Simulation summary

intermetallic Fe8Ga (space group I4/mmm, tetragonal); r²SCAN+rVV10; net spin moment 2.30 μB per atom
intermetallic Sc2TiPt3 (space group P4/mmm, tetragonal); r²SCAN+rVV10; average volume per atom 17.0 Å^3/atom
titanium vanadium carbide Ti5VC4 (space group C2/m, monoclinic), Be_i; r2SCAN; Eb of one added Be atom -1.44 eV; effective volume of one added beryllium atom 8.6 Å^3; net cell magnetic moment change ΔM for one added Be atom 0.00 μ_B
intermetallic GdNi2Al3 (space group P6/mmm, hexagonal); r2SCAN; D_calc 6.21 g/cc; energy relative to competing phases -9 meV atom⁻¹; cohesive energy Ec 4.67 eV per atom; electronic density of states at the Fermi level N(EF) 0.34 per eV per atom
lanthanum dysprosium oxide(100) slab (space group Pnma, orthorhombic); r2SCAN; surface energy per unit area 1.10 J/m^2
strontium molybdenum oxide Sr3MoO6 (space group R-3, rhombohedral), Se_i; the study of a defect (r²SCAN, against HSE06's band edges); E_f(defect) at EF = (EV + EC)/2 for the most favorable chemical potentials 1.84 eV; ΔEf of the interstitial (EF at mid-gap, μ of the pure element) 1.21 eV
MoCr7 (space group R-3m), (01-11) surface; r2SCAN; surface energy per unit area 2.96 J/m^2
calcite (calcium carbonate); HSE06; calculated energy gap 7.16 eV
potassium orthovanadate (space group I-42m, tetragonal); r2SCAN; average volume per atom 20.1 Å^3/atom [expt.: volume = 17.82 Å³/atom (diffraction)]
VBr3 (space group R-3); optB88-vdW; highest magnetic moment on any atom 1.84 μ_B; μ0M 0.22 T; modulus of the electron spin polarization P(EF) 100 %; energetic preference for ferromagnetism over the lowest-lying alternative ordering 10 meV per magnetic atom
TiAsTe(011) slab (space group Immm, orthorhombic); r2SCAN (remark: on (011), O next to Ti, H to As and Ti); energy of dissociatively adsorbed H2O with adjacent fragments, using the r²SCAN functional 0.54 eV
hafnium telluride Hf2Te (space group C2/m, monoclinic); r²SCAN+rVV10; bulk modulus K 89 GPa